TiCrB (P-62m) by r2SCAN => largest atomic magnetic moment 1.57 Bohr magnetons, magnetization 0.51 T, magnitude of the spin polarization at the Fermi level 9 %, FM stabilisation energy against the most favourable competing order 50 meV per magnetic atom
MnSbS2Cl (No. 62) by r2SCAN+rVV10 => largest atomic magnetic moment 4.31 Bohr magnetons, magnetization 0.00 T, FM stabilisation energy against the most favourable competing order -32 meV per magnetic atom
Mn3O2(PO4)2 (No. 2) by r2SCAN (remark: the magnetic order is undecided) => largest atomic magnetic moment 3.21 Bohr magnetons, magnetization 0.22 T, FM stabilisation energy against the most favourable competing order -44 meV per magnetic atom
orthorhombic YNiO3 perovskite by r2SCAN => largest atomic magnetic moment 1.32 Bohr magnetons, magnetization 0.22 T, FM stabilisation energy against the most favourable competing order 10 meV per magnetic atom [observed: YNiO3 (monoclinic perovskite, P21/c): ordered moment = 0.7 μB (for Ni, Ni4+ site of charge-disproportionated structure)]
double perovskite NiMnIn2O6 by r2SCAN+U => largest atomic magnetic moment 2.73 Bohr magnetons, magnetization 0.56 T, FM stabilisation energy against the most favourable competing order 4 meV per magnetic atom [observed: ordered moment = 3 μB (for Mn, 1.5 K, neutron powder diffraction)]
La6CoBi2 (P21/c) by r2SCAN => largest atomic magnetic moment 0.29 Bohr magnetons, magnetization 0.11 T, magnitude of the spin polarization at the Fermi level 0.0 %, FM stabilisation energy against the most favourable competing order 40.2 meV per magnetic atom
GdPtP (P-6m2) by r2SCAN => largest atomic magnetic moment 7.09 Bohr magnetons, magnetization 1.45 T, magnitude of the spin polarization at the Fermi level 16 %, FM stabilisation energy against the most favourable competing order 21 meV per magnetic atom
inverse spinel NiFe2O4 (No. 74) by PBE => largest atomic magnetic moment 3.53 Bohr magnetons, magnetization 0.32 T, magnitude of the spin polarization at the Fermi level 1 % [observed: NiFe2O4 (Fd-3m): ordered moment = 4.73 μB (for Fe, octahedral site, neutron diffraction); NiFe2O4 (trevorite, Fd-3m): saturation magnetisation = 0.339 T]
Eu2CuBe3Ge4 (No. 115) by r2SCAN => largest atomic magnetic moment 6.71 Bohr magnetons, magnetization 0.00 T, magnitude of the spin polarization at the Fermi level 0.0 %, FM stabilisation energy against the most favourable competing order -1 meV per magnetic atom
LiMn2FeO4 (No. 121) by r2SCAN+U => largest atomic magnetic moment 3.96 Bohr magnetons, magnetization 0.60 T, FM stabilisation energy against the most favourable competing order -239.3 meV per magnetic atom
Np2MgIr3 (P63/mmc) by r2SCAN => largest atomic magnetic moment 3.38 Bohr magnetons, magnetization 0.00 T, magnitude of the spin polarization at the Fermi level 0.0 %, FM stabilisation energy against the most favourable competing order -20 meV per magnetic atom
CuPt5O8 (No. 115) by r2SCAN (remark: the magnetic order is undecided) => largest atomic magnetic moment 0.25 Bohr magnetons, magnetization 0.06 T, magnitude of the spin polarization at the Fermi level 39 %
CrVO3 (No. 161) by PBE => largest atomic magnetic moment 2.48 Bohr magnetons, magnetization 1.15 T
Fe6AlSi (P4/mmm) by r2SCAN => largest atomic magnetic moment 2.71 Bohr magnetons, magnetization 1.79 T, magnitude of the spin polarization at the Fermi level 41 %, FM stabilisation energy against the most favourable competing order 55 meV per magnetic atom [observed: Fe3Al0.5Si0.5 (alloy): saturation moment per atom = 1.38 μB (10 K, spontaneous magnetisation, vibrating sample magnetometer)]
Co4Fe3S8 (No. 16) by r2SCAN => largest atomic magnetic moment 3.36 Bohr magnetons, magnetization 0.08 T
LuVO3 perovskite by r2SCAN => largest atomic magnetic moment 1.50 Bohr magnetons, magnetization 0.43 T, FM stabilisation energy against the most favourable competing order 4 meV per magnetic atom [observed: ordered moment = 1.18 μB (distorted perovskite, for V, 4.2 K, neutron diffraction)]
CsMnVO4 (No. 166) by r2SCAN+U => largest atomic magnetic moment 3.95 Bohr magnetons, magnetization 0.00 T, FM stabilisation energy against the most favourable competing order -18.6 meV per magnetic atom
AgFe3Se5 (P1) by HSE06 => largest atomic magnetic moment 3.72 Bohr magnetons, magnetization 0.00 T
Mn2FeSe4 (No. 227) by r2SCAN => largest atomic magnetic moment 3.98 Bohr magnetons, magnetization 0.31 T, magnitude of the spin polarization at the Fermi level 95 %, FM stabilisation energy against the most favourable competing order -303 meV per magnetic atom
NaFeSiF7 (No. 12) by r2SCAN (remark: the magnetic order is undecided) => largest atomic magnetic moment 3.41 Bohr magnetons, magnetization 0.00 T, FM stabilisation energy against the most favourable competing order -0.4 meV per magnetic atom
BaNi2F6 (No. 162) by r2SCAN+rVV10 => largest atomic magnetic moment 1.72 Bohr magnetons, magnetization 0.35 T, FM stabilisation energy against the most favourable competing order 0.0 meV per magnetic atom
Sr2CmTaO6 (No. 14) by r2SCAN (remark: the magnetic order is undecided) => largest atomic magnetic moment 6.34 Bohr magnetons, magnetization 0.00 T, FM stabilisation energy against the most favourable competing order 0.0 meV per magnetic atom
La2MnGeO6 (No. 148) by r2SCAN+U => largest atomic magnetic moment 4.17 Bohr magnetons, magnetization 0.00 T, FM stabilisation energy against the most favourable competing order -12 meV per magnetic atom
Ca2FeTaO6 (No. 225) by r2SCAN+U => largest atomic magnetic moment 4.00 Bohr magnetons, magnetization 0.00 T, FM stabilisation energy against the most favourable competing order -27.2 meV per magnetic atom
Li5NiO4 (No. 41) by r2SCAN => largest atomic magnetic moment 1.85 Bohr magnetons, magnetization 0.00 T, FM stabilisation energy against the most favourable competing order -7 meV per magnetic atom
SrCoReO6 (P4/nmm) by r2SCAN+U => largest atomic magnetic moment 2.86 Bohr magnetons, magnetization 0.00 T, FM stabilisation energy against the most favourable competing order -11 meV per magnetic atom
TlVF3 (No. 221) by r2SCAN+U => largest atomic magnetic moment 2.28 Bohr magnetons, magnetization 0.00 T, FM stabilisation energy against the most favourable competing order -29 meV per magnetic atom
CoMn2WO6 (R3) by r2SCAN+U => largest atomic magnetic moment 4.17 Bohr magnetons, magnetization 0.00 T, FM stabilisation energy against the most favourable competing order -28 meV per magnetic atom
Mn2Fe2GaN5 (No. 5) by r2SCAN (remark: the magnetic order is undecided) => largest atomic magnetic moment 3.14 Bohr magnetons, magnetization 0.00 T, magnitude of the spin polarization at the Fermi level 0.0 %
Na3Cr2H9 (No. 160) by r2SCAN => largest atomic magnetic moment 1.98 Bohr magnetons, magnetization 0.00 T
Ca2MnTiO6 (P21/c) by PBE => largest atomic magnetic moment 2.33 Bohr magnetons, magnetization 0.00 T, FM stabilisation energy against the most favourable competing order -28 meV per magnetic atom
ThV2O6 (No. 12) by r2SCAN => largest atomic magnetic moment 0.77 Bohr magnetons, magnetization 0.00 T, FM stabilisation energy against the most favourable competing order -2.6 meV per magnetic atom